First-principles data

crystal, symmetry, system, expt., theory, remark, result
Ga3AsSb2 (11-20) surface, P3m1, 6.3-Å-thick slab, -, DFT-PBEsol, -, conduction band minimum below the vacuum level 4.62 eV
BiTeI, P3m1, "two-dimensional crystal, 1L", -, HSE06@PBE, doubtful, E_vac − E_VBM 6.27 eV
Ge4STeSe2, Pm, "Bi substituting for Ge (site 2 of 4), 1 in 16", -, rVV10, -, calculated largest gap near E_F 0.506 eV; calculated electronic gap between occupied and empty levels 0.000 eV
ordered Ba0.5Sr0.5RuO3, Amm2, "N_O center (site 2 of 4), 1/18 substitution", -, DFT (r2SCAN), -, density of states within about 0.4 eV of the Fermi energy 0.240 states/eV per atom; spin polarisation near the Fermi level -58.12 %; maximum local spin moment 1.210 μ_B
Pt2Al3, P-3m1, "Pt_Al^{0} center (6-fold site), (0001) biaxial strain ε = -0.8%, 45-atom cell, Al-rich limit", -, DFT-PBEsol, doubtful, formation energy 4.50 eV
ordered W0.25Mo0.75N, P-6m2, "v_W^{0} center, 32 atoms/cell", -, DFT-PBEsol, -, density of states within about 0.4 eV of the Fermi energy 0.366 states/eV per atom
NbWS4, P-6m2, "neutral H interstitial, 24-atom cell, from the pure elements", -, revPBE, doubtful: it includes the strain energy of another functional's geometry, formation energy -0.24 eV
brucite MgH2O2, -, "two-dimensional crystal, 3L", -, r²SCAN+D3(BJ), -, cleavage energy 0.67 J m⁻²
rutile TiO2, P42/mnm, -, smallest direct gap = 3.2 eV (rutile), RPBE, -, calculated minimum direct energy gap 1.865 eV
β-Sn, I41/amd, "(100) surface, 11.9 Å film", -, DFT-PBE, -, mean nearest-neighbor separation 3.006 Å; extent of the slab's atomic coordinates along the surface normal 8.999 Å; shortest interatomic contact 3.006 Å
BaSrTi2O6, R3m, -, -, SevenNet-l3i5 (machine-learned potential), doubtful: the cell and its end members may not have kept one structure, formation energy referenced to the R3m phases of BaTiO3 and SrTiO3 8.329 meV/atom
CdZn2S3, P3m1, "Sb_Cd center, 1/4 substitution", -, DFT-PBEsol, -, substitution energy E_sub 2.68 eV
CdCl2, R-3m, "two-dimensional crystal, 1L", "bulk CdCl2 (R-3m): band gap = 6.4 eV (single crystal, near-normal-incidence reflectance)", SCAN, -, calculated bandgap energy 4.61 eV
CsRbPtI6, F-43m, -, -, SevenNet-0+D3(BJ) (machine-learned potential), -, enthalpy of formation -1.13 eV per atom
B20 RuGe, P213, "(001) surface, 7.2 Å film", -, DFT-PBE, -, electron work function 4.62 eV
hexagonal-diamond Ge (10-10) surface, -, 13.8-Å-thick slab passivated with hydrogen, -, HSE03, -, calculated minimum direct energy gap 1.042 eV
ordered Mg0.5Hg0.5Se, P3m1, -, -, DFT (LDA), -, enthalpy of formation -0.69 eV per atom
GaP, R-3m, "As_P center, biaxial ε_∥ = +0.75% on (0001), doping level 1/14", -, PBE+D3, doubtful: it includes the strain energy of another functional's geometry, substitution energy E_sub 0.30 eV
TiCo (110) surface, Pm-3m, 10.4-Å-thick slab, -, DFT-PBEsol, doubtful, magnetic moment per atom 0.02 μ_B/atom
ordered In0.5Ga0.5Se, R3m, "two-dimensional crystal, 2L", -, HSE06@PBE, doubtful, E_vac − E_VBM 6.08 eV
Al3P2As, Imm2, -, -, DFT-PBE, -, enthalpy of formation -0.58 eV per atom
2H-SiC, P63mc, "(10-10) surface, 8.0 Å film, hydrogen-capped", -, DFT (LDA), -, conduction band minimum below the vacuum level 2.02 eV
ordered Sc0.5Ga0.5N, P3m1, -, -, DFT-PBEsol, -, calculated minimum direct energy gap 2.284 eV
GaS, R-3m, -, GaS (P63/mmc): formation enthalpy = -210 kJ/mol (298 K), PBE+D4, doubtful: it includes the strain energy of another functional's geometry, enthalpy of formation -0.71 eV per atom